DFT results

RePtS₂Te₂ (space group Imm2), +1% biaxial strain in the (100) plane
functional: PBEsol
lattice constant a: 6.874 Å
lattice constant b: 7.671 Å
lattice constant c: 10.67 Å
density: 8.268 g/cm³
mean distance to the nearest neighbour: 2.459 Å
shortest distance from Re to its first shell of neighbours: 2.321 Å

C (space group Fd-3m), -1% biaxial strain in the (111) plane
functional: PBEsol
lattice constant a: 3.534 Å
density: 3.614 g/cm³
mean distance to the nearest neighbour: 1.527 Å
shortest distance from C to its first shell of neighbours: 1.527 Å
longest distance from C to its first shell of neighbours: 1.540 Å
strain normal to the (111) plane: 0.117 %
observed: unstrained C (diamond, Fd-3m): a = 3.57 Å, density = 3.5 g/cm³ (300 K)

WS₂, two-dimensional structure, +1% uniaxial strain along a shortest lattice vector, other dimensions held
functional: GFN1-xTB (tight binding)
lowest optical phonon at the zone centre (negative if imaginary): 305.3 cm⁻¹

HfSe₂ (space group P6₃/mmc)
functional: PBE+D3(BJ)
volume: 24.2 Å³ per atom

VS₂ (space group Pa-3), -1% biaxial strain in the (001) plane
functional: PBEsol
volume: 15.7 Å³ per atom

LaMn₄Ga₈ (space group I4/mmm)
functional: PBEsol
energy of formation: -0.27 eV per atom

ordered Sn₀.₅Si₀.₅O₂ (space group P2), +1.6% biaxial strain in the (010) plane
functional: rigid-ion Morse (force field)
volume: 15.1 Å³ per atom

EuCuAl₄ (space group Cmcm)
functional: PBE+U
largest spin moment on one atom: 6.690 μB